Computed values

- Li2BaGa2O2N2 [P4_2/m]: r²SCAN formation energy -1.5 eV/atom
- Al3Se4 [P-3m1]: r2SCAN+rVV10 formation energy -0.8 eV/atom
- Sr2CaSn6N6 [R-3]: r²SCAN formation energy -0.3 eV/atom
- Hf3BeB5 [P-62m]: GGA-PBEsol formation energy -1.0 eV/atom
- RbCu2TaTe4 [Ama2]: r2SCAN+rVV10 formation energy -0.5 eV/atom
- Ga4N3 [C2/m]: HSE formation energy -0.1 eV/atom
- Be6GeO8 [P-42m]: r²SCAN formation energy -2.7 eV/atom
- yttrium titanium oxysulfide [I4/mmm]: r2SCAN+rVV10 formation energy -3.2 eV/atom
- titanium(III) oxyfluoride [P2_1/c]: r2SCAN+rVV10 formation energy -3.4 eV/atom
- TiTa5B12 [R-3m]: r²SCAN formation energy -0.8 eV/atom
- fcc chromium(I) hydride, non-spin-polarized: r²SCAN formation energy 0.2 eV/atom [experiment: CrH (P63/mmc): formation enthalpy -6 kJ/mol, or -0.031 eV/atom (298 to 423 K)]
- TlBiNiMnO6 [Pc]: r²SCAN formation energy -1.4 eV/atom
- Mg2Cu [Fddd]: r²SCAN formation energy -0.1 eV/atom [experiment: formation enthalpy -29.41 kJ/mol (calorimetry)]
- CaAu6Bi2 [P-3m1]: GGA-PBEsol formation energy -0.2 eV/atom
- Cs3TaNb2O6F6 [Pc]: r²SCAN formation energy -3.2 eV/atom
- Sc3Ru4In [Im-3m]: r²SCAN formation energy -0.5 eV/atom
- AuGaTe2 [Ibam]: HSE formation energy -0.3 eV/atom
- LiZrPtIn [F-43m]: r2SCAN+rVV10 formation energy -0.9 eV/atom
- Be2Si [Fm-3m], non-spin-polarized: r²SCAN formation energy 0.3 eV/atom
- erbium trichloride [C2/m]: r2SCAN+rVV10 formation energy -2.7 eV/atom [experiment: formation enthalpy -995 kJ/mol (monoclinic AlCl3 type, 298 K, calorimetry)]
- Sc2Fe3Co [P4332]: r²SCAN formation energy -0.2 eV/atom
- ZrSe2S [P2_1/m]: vdW-DF-cx formation energy -1.2 eV/atom
- Cs2HgCdF6 [Fm-3m]: r²SCAN formation energy -2.5 eV/atom
- Cd3Zn5Br16 [P2_1/m]: r2SCAN+rVV10 formation energy -1.0 eV/atom